Simulation summary

AlBSb2 in R3m, +0.75% biaxial strain in the (0001) plane | r2SCAN meta-GGA | lattice constant a: 4.064 Å | lattice constant c: 20.24 Å | density: 4.840 g/cm³ | mean distance to the nearest neighbour: 2.405 Å | shortest distance from B to its first shell of neighbours: 2.296 Å | longest distance from B to its first shell of neighbours: 2.451 Å
Ga4S3Te3 in Immm, under an applied pressure of 2 GPa | DFT-LDA | lattice constant a: 3.690 Å | lattice constant b: 5.551 Å | lattice constant c: 19.98 Å | density: 6.150 g/cm³ | mean distance to the nearest neighbour: 2.583 Å
VNiNa2O4 in Imma | PBE+U | lattice constant a: 6.172 Å | lattice constant b: 6.314 Å | lattice constant c: 8.710 Å
B2 IrAl in Pm-3m | r2SCAN meta-GGA | lattice constant a: 2.994 Å | density: 13.56 g/cm³ | mean distance to the nearest neighbour: 2.593 Å | shortest distance from Al to its first shell of neighbours: 2.593 Å | longest distance from Al to its first shell of neighbours: 2.593 Å [observed: a = 2.987 Å, density 13.709 g/cm³ (X-ray)]
VTi2CN2 in P-3m1, +0.8% strain applied along the [0001] axis | DFT (PBE) (remark: doubtful) | lattice constant a: 2.988 Å | lattice constant c: 7.383 Å | density: 5.431 g/cm³ | mean distance to the nearest neighbour: 2.111 Å | shortest distance from Ti to its first shell of neighbours: 2.134 Å | longest distance from Ti to its first shell of neighbours: 2.135 Å
Hg2SeTe in P-4m2, -3% uniaxial strain along [001] | DFT (PBE) | lattice constant a: 4.632 Å | lattice constant c: 6.245 Å | density: 7.533 g/cm³ | mean distance to the nearest neighbour: 2.769 Å | shortest distance from Hg to its first shell of neighbours: 2.743 Å | longest distance from Hg to its first shell of neighbours: 2.845 Å
Ti5MnSb2 in I4/mcm | DFT (PBE) | lattice constant a: 10.47 Å | lattice constant c: 5.168 Å
L1₁-ordered CuPt, +1% equibiaxial strain in (0001) | DFT (PBE) | lattice constant a: 2.763 Å | lattice constant c: 12.89 Å | density: 15.12 g/cm³ | mean distance to the nearest neighbour: 2.676 Å | shortest distance from Pt to its first shell of neighbours: 2.676 Å | longest distance from Pt to its first shell of neighbours: 2.763 Å [observed: unstrained CuPt (L1_1 (rhombohedral, ordered), R-3m): a = 2.7, c = 12.9 Å; unstrained CuPt (rhombohedral mineral, R-3m): density 15.63 g/cm³ (calculated from X-ray cell)]
Tb3V2Ge3 in Cmcm | DFT (PBE) | lattice constant a: 4.029 Å | lattice constant b: 12.05 Å | lattice constant c: 13.79 Å
Pt5S7Se3 in P3m1, +0.8% strain applied along the [1-100] axis | rev-vdW-DF2 | lattice constant a: 3.657 Å | lattice constant c: 24.68 Å | density: 8.390 g/cm³ | mean distance to the nearest neighbour: 2.442 Å | shortest distance from S to its first shell of neighbours: 2.416 Å | longest distance from S to its first shell of neighbours: 2.433 Å
nickel(II) chromate in Cmcm, -0.8% equibiaxial strain in (001) | DFT-LDA | lattice constant a: 5.341 Å | lattice constant b: 7.801 Å | lattice constant c: 5.977 Å | density: 4.659 g/cm³ | mean distance to the nearest neighbour: 1.691 Å | shortest distance from Ni to its first shell of neighbours: 1.864 Å [observed: NiCrO4 (Cmcm): a = 5.482, b = 8.237, c = 6.147 Å (powder, X-ray diffraction, on the paper's own axes)]
Ge2SbAlSe5 in P3m1 | rev-vdW-DF2 | lattice constant a: 3.910 Å | lattice constant c: 15.89 Å | density: 5.439 g/cm³ | mean distance to the nearest neighbour: 2.712 Å | shortest distance from Ge to its first shell of neighbours: 2.745 Å | longest distance from Ge to its first shell of neighbours: 2.862 Å
ZrCo6SiGe5 in P6mm, under an applied pressure of 5 GPa | DFT (PBEsol) | lattice constant a: 4.925 Å | lattice constant c: 7.646 Å | density: 8.643 g/cm³ | mean distance to the nearest neighbour: 2.403 Å | shortest distance from Co to its first shell of neighbours: 2.376 Å | longest distance from Co to its first shell of neighbours: 2.572 Å
Ta3AlC2 in P63/mmc | r2SCAN meta-GGA | lattice constant a: 3.091 Å | lattice constant c: 19.20 Å | density: 12.42 g/cm³ | mean distance to the nearest neighbour: 2.303 Å | shortest distance from Al to its first shell of neighbours: 2.848 Å | longest distance from Al to its first shell of neighbours: 3.091 Å [observed: a = 3.09, c = 19.135 Å (293 K, diffraction), density 12.2 g/cm³ (theoretical density from lattice parameters)]
Pd12Fe10VC6 in F-43m | DFT (PBE) | lattice constant a: 11.13 Å
SnGeSi in P3m1 | DFT (PBEsol) | lattice constant a: 4.152 Å | lattice constant c: 10.23 Å | density: 4.769 g/cm³ | mean distance to the nearest neighbour: 2.507 Å
anti-rutile dititanium nitride, -0.5% equibiaxial strain in (001) | DFT (PBE) | lattice constant a: 4.930 Å | lattice constant c: 3.042 Å | density: 4.929 g/cm³ | mean distance to the nearest neighbour: 2.069 Å | shortest distance from Ti to its first shell of neighbours: 2.069 Å | longest distance from Ti to its first shell of neighbours: 2.079 Å [observed: unstrained Ti2N (P42/mnm): density 4.913 g/cm³ (X-ray density); unstrained Ti2N (ε, tetragonal, P42/mnm): a = 4.94, c = 3.03 Å]
AlGa2InSe4 in P3m1, +1% equibiaxial strain in (0001) | PBE+D3(BJ) | lattice constant a: 3.858 Å | lattice constant c: 32.28 Å | density: 4.766 g/cm³ | mean distance to the nearest neighbour: 2.522 Å | shortest distance from In to its first shell of neighbours: 2.620 Å | longest distance from In to its first shell of neighbours: 2.658 Å
Ge2Ga2O5 in P-3m1 | rev-vdW-DF2 | lattice constant a: 3.104 Å | lattice constant c: 12.82 Å | density: 5.660 g/cm³ | mean distance to the nearest neighbour: 2.133 Å
Al5ScN6 in R32 | DFT (PBE) | lattice constant a: 5.863 Å | lattice constant c: 12.76 Å | density: 3.462 g/cm³ | mean distance to the nearest neighbour: 1.932 Å
NiAg2P2O7 in C2/c | PBE+U | lattice constant a: 16.90 Å | lattice constant b: 5.010 Å | lattice constant c: 9.084 Å | β of the conventional cell: 115.7 °
TaPb2LaO6 in P4/mmm, under an applied pressure of 12 GPa | DFT (PBE) | lattice constant a: 4.232 Å | lattice constant c: 8.471 Å | density: 9.088 g/cm³ | mean distance to the nearest neighbour: 2.210 Å | mean distance from the La site to its 6 nearest neighbours: 2.190 Å
wurtzite zinc monosulfide in P6_3mc, -2% equibiaxial strain in (0001) | DFT (PBE) | lattice constant a: 3.769 Å | lattice constant c: 6.382 Å | density: 4.121 g/cm³ | mean distance to the nearest neighbour: 2.332 Å | shortest distance from S to its first shell of neighbours: 2.332 Å | longest distance from S to its first shell of neighbours: 2.352 Å [observed: unstrained ZnS (wurtzite 2H, P63mc): density 4.09 g/cm³ (X-ray density); unstrained ZnS (wurtzite, P63mc): a = 3.82, c = 6.25 Å]
zinc tin trioxide in C2/m, +2% strain applied along the [010] axis | DFT (PBEsol) | lattice constant a: 12.74 Å | lattice constant b: 3.305 Å | lattice constant c: 6.051 Å | density: 6.241 g/cm³ | mean distance to the nearest neighbour: 1.964 Å | shortest distance from O to its first shell of neighbours: 1.922 Å